DFT results

* Pt2CuIn (space group #123): r²SCAN density 15.26 g/cm3, average nearest-neighbor distance 2.768 angstrom, lattice constant a 4.046 angstrom, cell length c 3.779 angstrom, avg. NN distance at the In site (12 neighbors) 2.799 angstrom
* B2 TiOs: GGA-PBEsol density 13.78 g/cm3, average nearest-neighbor distance 2.651 angstrom, lattice constant a 3.061 angstrom, avg. NN distance at the Ti site (8 neighbors) 2.651 angstrom [expt.: a = 3.077 Å (B2)]
* CuBr (space group #186): GGA-PBEsol density 5.457 g/cm3, average nearest-neighbor distance 2.414 angstrom, lattice constant a 3.938 angstrom, cell length c 6.499 angstrom, avg. NN distance at the Br site (4 neighbors) 2.420 angstrom [expt.: a = 4.06, c = 6.66 Å (wurtzite, listed as 300 K, but phase stable only at 658-743 K); CuBr (F-43m): density = 5.05 g/cm³]
* cubic AlAs, -1.5% strain applied along the [110] axis: GGA-PBEsol density 3.722 g/cm3, average nearest-neighbor distance 2.449 angstrom, shortest As nearest-neighbour distance 2.449 angstrom, first-shell As bond distance (max.) 2.458 angstrom, average transverse strain 0.382 % [expt.: unstrained AlAs (F-43m): density = 3.73 g/cm³ (300 K)]
* zinc-blende BP (space group F-43m), -1% uniaxial strain along [110]: GGA-PBEsol density 3.026 g/cm3, average nearest-neighbor distance 1.949 angstrom, shortest P nearest-neighbour distance 1.949 angstrom, first-shell P bond distance (max.) 1.957 angstrom, average transverse strain 0.122 % [expt.: unstrained BP (cubic, F-43m): density = 2.97 g/cm³ (theoretical density)]
* ordered PbTe0.25Se0.75 (space group #221): GGA-PBEsol density 8.316 g/cm3, average nearest-neighbor distance 3.100 angstrom, lattice constant a 6.199 angstrom, mean Se–neighbor distance (6 nearest neighbors) 3.100 angstrom, mean Te–neighbor distance (6 nearest neighbors) 3.100 angstrom
* CdBeSSe (space group #156): GGA-PBEsol density 4.672 g/cm3, average nearest-neighbor distance 2.233 angstrom, lattice constant a 3.843 angstrom, cell length c 6.460 angstrom, avg. NN distance at the Be site (4 neighbors) 2.259 angstrom
* TaAg3 (space group #221): r²SCAN density 11.88 g/cm3, average nearest-neighbor distance 2.922 angstrom, lattice constant a 4.132 angstrom, avg. NN distance at the Ag site (12 neighbors) 2.922 angstrom
* VZr2CN2 (space group #156): GGA-PBEsol density 6.947 g/cm3, average nearest-neighbor distance 2.186 angstrom, lattice constant a 3.161 angstrom, cell length c 7.552 angstrom, avg. NN distance at the V site (6 neighbors) 2.143 angstrom
* NaCl-type SnS: r²SCAN density 5.106 g/cm3, average nearest-neighbor distance 2.905 angstrom, lattice constant a 5.810 angstrom, avg. NN distance at the Sn site (6 neighbors) 2.905 angstrom [expt.: a = 5.8 Å (NaCl type, 298 K); SnS (GeS type, Pnma): density = 5.19 g/cm³ (X-ray density, X-ray diffraction)]
* TaN (space group #194): GGA-PBEsol density 15.51 g/cm3, average nearest-neighbor distance 2.196 angstrom, lattice constant a 2.943 angstrom, cell length c 5.565 angstrom, avg. NN distance at the Ta site (6 neighbors) 2.196 angstrom [expt.: a = 3.048, c = 4.918 Å (diffraction); TaN (phase not stated): density = 13.7 g/cm³]
* rock-salt TiC (space group #225): GGA-PBEsol density 5.025 g/cm3, average nearest-neighbor distance 2.147 angstrom, lattice constant a 4.293 angstrom, avg. NN distance at the Ti site (6 neighbors) 2.147 angstrom [expt.: density = 4.93 g/cm³ (cubic, 293 K), a = 4.329 Å (fcc)]